Calculated properties

Compound & Space group & Case & Theory & Remark & Result & experiment \\
\hline
tetragonal ZnGa2GeN4 & P-42m, No. 111 & - & r2SCANh & - & net moment 0.00 μB/atom & - \\
orthorhombic K2CuTaSe4 & Fddd, No. 70 & - & DFT-HSE06 & - & net moment 0.00 μB/atom & - \\
trigonal NaCrVF6 & P-31c, No. 163 & - & DFT-PBE & - & energy of formation -2.63 eV/atom & - \\
orthorhombic K2PdH2 & Immm, No. 71 & - & DFT-PBE & - & net moment 0.00 μB/atom & - \\
alpha-rhenium dioxide & - & - & DFT-r2SCAN & - & largest atomic moment 0.71 μB; magnetisation 0.00 T; size of the spin polarisation at Fermi level 0.0 %; lead of parallel spins over the best other order -26 meV per magnetic atom & - \\
rhombohedral CaSn(BO3)2 & R-3c, No. 167 & - & DFT-r2SCAN & - & electronic permittivity by r2SCAN 3.07 & - \\
tetragonal LaHf4Zn8 & I4/mmm, No. 139 & - & DFT-r2SCAN & - & energy of formation -0.19 eV/atom & - \\
MgAl2H8 & C2 & - & vdW-DF-cx & - & volume 10.8 Å³/atom & - \\
hexagonal Li3EuAg2 & P6/mmm, No. 191 & - & DFT-PBE & - & calculated band gap 0.00 eV & - \\
monoclinic NaCu2InI6 & C2/m, No. 12 & - & r2SCAN+rVV10 & - & volume 33.2 Å³/atom & - \\
orthorhombic BaAu2SiSe4 & I222, No. 23 & - & DFT-HSE06 & - & calculated band gap 1.36 eV & - \\
monoclinic AgCoCrF7 & Cc, No. 9 & - & r2SCAN+rVV10 & - & volume 12.1 Å³/atom & - \\
hexagonal KYPt2As2 & P6_3/mmc, No. 194 & - & DFT-r2SCAN & - & net moment 0.00 μB/atom & - \\
tetragonal CrIrPt2 & P4/mmm, No. 123 & - & DFT-r2SCAN & - & net moment 0.63 μB/atom & - \\
LaAuSb2 & P4/nmm & - & DFT-HSE06 & - & calculated band gap 0.00 eV & band gap = 0 eV (a metal, no gap) \\
V3O7 & P63/m & - & DFT-r2SCAN & - & net moment 0.10 μB/atom & - \\
cubic Ac3Cu3Sb4 & I-43d, No. 220 & - & DFT-r2SCAN & - & energy of formation -0.90 eV/atom & - \\
CsCl-type LaZn & Pm-3m & element: H & DFT-r2SCAN & - & mean binding energy of H in the voids 0.39 eV per atom; swelling on filling with H 17.7 %; H atoms taken up per formula unit 2; energy above rivals once filled with H 249 meV per atom & - \\
monoclinic PbPS3 & P2_1/c, No. 14 & - & DFT-PBE & - & volume 24.6 Å³/atom & - \\
tetragonal lithium manganese(III) oxide (LiMnO2) & I4_1/amd, No. 141 & - & DFT-r2SCAN & - & volume 8.7 Å³/atom & LiMnO2 (Pmmn): volume = 9.24 Å³/atom (diffraction) \\
monoclinic copper germanium selenide (Cu2GeSe3) & Cc, No. 9 & spin-restricted & DFT-r2SCAN & - & density 5.61 g/cm³; cohesive energy 3.50 eV/atom & Cu2GeSe3 (ZnS type): density = 5.65 g/cm³ (X-ray) \\
Pb2Sb2Te5 & P-3m1 & - & r2SCAN+rVV10 & - & energy of formation -0.28 eV/atom & - \\
LaMnO3 & Pnma & - & r2SCAN+U+rVV10 & - & volume 12.0 Å³/atom & volume = 12.12 Å³/atom (diffraction) \\
HoPt2Si2 & I4/mmm & - & DFT-r2SCAN & 4f moments left out & net moment 0.00 μB/atom & - \\
orthorhombic PrPdSn & Pnma, No. 62 & - & DFT-PBE & - & density 8.37 g/cm³; states at Fermi level 0.73 per eV per atom & - \\
Cs2MgTi5O12 & C2 & - & r2SCAN+rVV10 & - & shear modulus 37 GPa; Young's modulus 97 GPa & - \\
KCuS & P63/mmc & - & r2SCAN+rVV10 & - & volume 21.1 Å³/atom & - \\
Ni2B & I4/mcm & - & DFT-r2SCAN & - & volume 8.5 Å³/atom & volume = 8.82 Å³/atom (diffraction) \\
rhombohedral CoB9N9 & R3m, No. 160 & - & DFT-r2SCAN & the magnetic order is undecided & net moment 0.13 μB/atom & - \\
BaRuPtAs2 & I4/mmm & - & DFT-r2SCAN & - & energy of formation -0.80 eV/atom & - \\
cubic CsRb2As & Fm-3m, No. 225 & - & r2SCAN+rVV10 & - & energy of formation -0.44 eV/atom & - \\
Pb2PaO4Cl & P4/mmm & - & r2SCAN+rVV10 & - & volume 16.9 Å³/atom & - \\